Simulation summary

According to DFT-PBEsol, CsHg₂ [Imma, #74] has a softest optical mode frequency at q = 0 (negative if unstable) of 26.27 cm⁻¹. Experimentally, AgAlO2 (P63/mmc) at ambient pressure has a volume of 11.09 Å³/atom (diffraction). According to DFT-PBEsol, alpha-silver aluminate (at 12 gigapascals) has an average volume per atom of 10 Å³ per atom. According to DFT (r2SCAN), ordered Mg₀.₅Zn₀.₅O [P4/nmm, #129] (+3% strain along [100], no Poisson relaxation) has a mean nearest-neighbour distance of 2.107 angstrom, a shortest O–neighbor distance in the first coordination shell of 2.096 angstrom and a longest center-to-vertex distance in the O coordination polyhedron of 2.153 angstrom. According to DFT (LDA), CsVCl₆ [R3̄, #148] (remark: doubtful) has an effective mass of electrons of 1.56 m0. At the PET-MAD-S 1.6 (machine-learned potential) level, Hg3ZnSe2Te2 [R3m] shows an average volume per atom of 31 Å³ per atom. According to SevenNet-l3i5 (machine-learned potential), LaTi₂Ir₃ [P4/mmm, #123] has a bulk elastic modulus of 165 GPa. According to DFT-PBEsol, Hf2TiN2 [R-3m] (+1.12% shear strain between [0001] and [1-100]) has a calculated band gap Eg of 0.0 eV. According to AM05, NaLiTe [F4̄3m, #216] has a bulk elastic modulus of 23 GPa. According to PET-OMat-S (machine-learned potential), NbNi₂Si₂ [P4/mbm, #127] (remark: without LO-TO splitting) has a highest-frequency Γ mode without LO–TO splitting of 378 cm⁻¹. According to DFT (r2SCAN), ordered ZnSn₀.₅Si₀.₅Sb₀.₅P₁.₅ [P1, #1] (remark: doubtful) has an average high-frequency dielectric constant of 11.57 and a zero-frequency electronic refractive index (directional average) of 3.402. At the hybrid DFT (HSE06) level, BaFe₂C₂ [I4/mmm, #139] (-3% equibiaxial strain in (001)) shows a calculated band gap Eg of 0.0 eV. At the r2SCAN0 level, Ga₂AlAs₃ [I4̄m2, #119] (at the lattice parameters of Ga₂AlP₃) shows a calculated smallest direct gap of 3.013 eV. At the r2SCAN+D3(BJ) level, MgPt5As [P4/mmm] shows a density of electronic states g(E) within roughly 0.2 eV on either side of the Fermi level of 0.392 states/eV per atom. At the evGW0@r2SCAN level, BaSrCdF6 [Imm2] shows a calculated smallest direct gap of 8.551 eV. At the DFT-PBEsol level, ordered Zr₀.₅Ti₀.₅N [Pmma, #51] shows an average volume per atom of 11 Å³ per atom. According to DFT-PBEsol, LaZnHfAs₃ [P2₁/m, #11] has a bulk elastic modulus of 72 GPa. According to r2SCAN+SOC, TiHf₂NbC₄ [Pmm2, #25] has a density of electronic states g(E) within roughly 0.2 eV on either side of the Fermi level of 0.219 states/eV per atom. At the DFT (r2SCAN) level, InAl5N4P2 [R3] shows a hole effective mass (harmonic mean over directions) of 0.776 m0. According to DFT (r2SCAN), Rb₂SBr₆ [Fm3̄m, #225] has an average volume per atom of 32 Å³ per atom. According to MACE-MPA-0 (machine-learned potential), TaTiMo10 [C2/m] has a formation enthalpy of -0.1 eV/atom. At the DFT (r2SCAN) level, CsRbGeBr₄ [I4mm, #107] shows an a-axis length of 5.484 angstrom, a length of lattice vector c of 17.67 angstrom, a mass density of 3.816 g/cm^3, a mean nearest-neighbour distance of 2.985 angstrom, a shortest Br–neighbor distance in the first coordination shell of 2.719 angstrom and a longest center-to-vertex distance in the Br coordination polyhedron of 2.938 angstrom. At the HISS level, SrMgCu [P4/nmm, #129] shows an average volume per atom of 28 Å³ per atom. According to DFT (LDA), BeZnSTe [R3m] (-0.8% uniaxial strain along [0001]) has an energy relative to the unstrained structure of 0.544 meV per atom and a uniaxial tensile stress (negative in compression) of -1.040 GPa. At the r2SCAN+rVV10 level, chromium tetraboride [Immm, #71] (-1.6% equibiaxial strain in (001)) shows a density of electronic states g(E) within roughly 0.2 eV on either side of the Fermi level of 0.079 states/eV per atom, an energy relative to the unstrained structure of 8.251 meV per atom and a ⟨σ∥⟩ (tension positive) of -11.68 GPa.